[DFT-PBEsol] perovskite lanthanum scandium oxide, (001)-oriented surface, film thickness 5.6 Å: calculated minimum direct energy gap = 3.476 eV; vs experiment: bulk LaScO3 (Pnma): band gap 6.0 eV (onset of optical conductivity)
[DFT-PBE] In₂SeS (space group Pmn2₁, no. 31): atomic volume = 27.4 Å³/atom